First-principles data

rigid-ion Morse (force field) gives Ba2TiSiO6 in Fm-3m an elastic stiffness constant C11 of 167.5 GPa, an elastic stiffness constant C12 of 185.9 GPa and an elastic stiffness constant C44 of 156.8 GPa. GGA-PBEsol gives ordered Sn0.375Si0.125Ge0.5 in Cm (+0.5% biaxial strain in the (001) plane) a V/N of 27 Å³/atom. SevenNet-0 (machine-learned potential) predicts that ScBAs2 in Amm2 has a lowest optical-branch frequency at the BZ center (negative for an imaginary mode) of -269.9 1/cm. GGA-PBEsol gives potassium metastannate in Pnma (+4.5% biaxial strain in the (100) plane) an a-axis lattice constant of 5.678 Å, a cell length b of 10.80 Å, a c-axis length of 7.288 Å, a density ρ of 3.639 g/cm3, an average nearest-neighbor distance of 2.267 Å and a minimum first-shell distance around K of 2.768 Å. As measured, K2SnO3 (Pnma) has a = 5.74, b = 10.34, c = 7.14 Å (diffraction, on the paper's own axes). As measured, unstrained K2SnO3 (Pnma) has a density of 3.83 g/cm³ (X-ray density, X-ray diffraction). PET-OMAD-S (machine-learned potential) gives beta-tritin tetranitride in P63/m an elastic stiffness constant C11 of 151.2 GPa, an elastic stiffness constant C12 of 108.9 GPa, an elastic stiffness constant C13 of 68.73 GPa, an elastic stiffness constant C33 of 238.0 GPa and an elastic stiffness constant C44 of -15.64 GPa. rev-vdW-DF2 predicts that BiCoO2S in Pmm2 (at 3 GPa) has a maximum first-shell Bi–neighbour separation r_max of 2.842 Å and a relative volume change of -4.280 %. GGA-PBE predicts that Rb3Cl2I in P-6m2 has a hole effective mass m_h* harmonically averaged over directions of 1.265 m₀. GGA-PBEsol predicts that dialuminum triselenide in P61 (at 2 GPa) has a theoretical energy band gap of 2.0 eV. Measurements on Al2Se3 (defect wurtzite, P63mc) at ambient pressure find a band gap of 3.1 eV (300 K).